Q: What does LDA give for B2 RhAl in Pm-3m, No. 221?
A: The V/N is 12.8 Å^3/atom.

Q: What does r²SCAN-L give for B2 Mo1 in P63/mmc, No. 194?
A: The V/N is 9.2 Å^3/atom.
Measurements on B2 Mo1 (P6/mmm) find a volume of 8.27 Å³/atom (diffraction).

Q: What does r2SCAN give for As2 In4 P1 Sb1 in P-42m, No. 111?
A: The V/N is 29.4 Å^3/atom.

Q: What does r²SCAN+rVV10 give for Sn2Si3 in Cm?
A: The V/N is 25.1 Å^3/atom.

Q: What does PBEsol give for delafossite YCuO2 in R-3m, No. 166 (remark: doubtful: it relaxed to a cell whose proportions differ from the given one's by over 8%)?
A: The V/N is 15.1 Å^3/atom.

Task: estimate the PBEsol result for Nb1 P2 Sb2 Ti3 in P3m1, No. 156 (ε_[0001] = +3%, uniaxial).
Answer: V/N 17.8 Å^3/atom

Task: estimate the r2SCAN result for In1 Ni1 Rh1 Zr1 in F-43m, No. 216.
Answer: V/N 16.3 Å^3/atom

Q: What does PBEsol give for Cu3ZnN in Pm-3m?
A: The V/N is 11.6 Å^3/atom.

Q: What does LDA give for Ca1 O4 Sr1 in C2, No. 5?
A: The V/N is 13.1 Å^3/atom.

Task: estimate the PET-OMat-S (machine-learned potential) result for As2 Au1 Ba2 Li1 in P-6m2, No. 187.
Answer: V/N 28.0 Å^3/atom

Task: estimate the PBEsol result for Cd3ZnS2Te2 in R3m.
Answer: V/N 27.7 Å^3/atom

Task: estimate the PBEsol result for Ag1 K1 O1 in P4/nmm, No. 129.
Answer: V/N 16.8 Å^3/atom
When Ag1 K1 O1 (I-4m2) is measured, the volume is 22.34 Å³/atom (diffraction).

Q: What does PBEsol give for Bi2Sb4O8Se in P-1?
A: The V/N is 18.4 Å^3/atom.

Task: estimate the r²SCAN+D3(BJ) result for Al2 As1 P1 in P-4m2, No. 115.
Answer: V/N 21.5 Å^3/atom

Q: What does PBEsol give for Ti3Te in P63/mmc?
A: The V/N is 17.0 Å^3/atom.

Task: estimate the PBEsol result for LaNbO4 in I41/a (-1.5% uniaxial strain along [001]).
Answer: V/N 13.7 Å^3/atom
As measured, unstrained LaNbO4 (C2/c) has a volume of 13.85 Å³/atom (diffraction).

Q: What does CHGNet 0.3.0 (machine-learned potential) give for Au1 Pd3 W2 in Pmm2, No. 25 (ε_[001] = +1.6%, uniaxial)?
A: The V/N is 15.8 Å^3/atom.

Q: What does HSE06 give for Cd1 Cl2 H2 O2 Zn1 in P3m1, No. 156?
A: The V/N is 14.4 Å^3/atom.

Task: estimate the M06-SX result for Cs2SrMnI2Br4 in I4/mmm.
Answer: V/N 39.5 Å^3/atom

Task: estimate the r²SCAN+rVV10 result for MoSSe in Cm.
Answer: V/N 19.4 Å^3/atom

Q: What does HSE06 give for La2 Ni1 Sn1 in R3m, No. 160?
A: The V/N is 26.6 Å^3/atom.

Q: What does r²SCAN-L give for Cd2BN2Cl in C2/c?
A: The V/N is 17.5 Å^3/atom.

Q: What does PBEsol give for As1 Ba1 Ge1 Zn2 in I4mm, No. 107?
A: The V/N is 21.5 Å^3/atom.

Task: estimate the PET-OMat-S (machine-learned potential) result for Au1 In2 Pd1 in Fm-3m, No. 225.
Answer: V/N 19.4 Å^3/atom